cubic NbNi2Si (#225) | DFT-PBEsol | mean atomic volume 12.4 Å^3/atom
YPb3 (Pm-3m) | rev-vdW-DF2 | mean atomic volume 30.1 Å^3/atom; vs experiment: volume 28.05 Å³/atom (diffraction)
CaLiGa3 (I-4m2), -4.5% uniaxial strain along [100] | DFT-r2SCAN | mean atomic volume 19.0 Å^3/atom
tetragonal MgPbP2 (#122) | DFT-PBEsol | mean atomic volume 26.2 Å^3/atom
trigonal Ti2Ni4ZnAl (#164) | DFT-r2SCAN | mean atomic volume 13.0 Å^3/atom
tetragonal La2NiSnO6 (#123), pressure: 6 GPa | DFT-PBEsol (remark: doubtful) | mean atomic volume 12.0 Å^3/atom
triclinic C14H10Cl4FeO2S7 (#2), pressure: 4 GPa | MACE-MPA-0+D3(BJ) (machine-learned potential) | mean atomic volume 12.3 Å^3/atom; vs experiment: C14H10Cl4FeO2S7 (P-1) at ambient pressure: volume 14.71 Å³/atom (296 K, diffraction)
tetragonal Zn5SeTe4 (#82) | DFT-HSE06 | mean atomic volume 27.8 Å^3/atom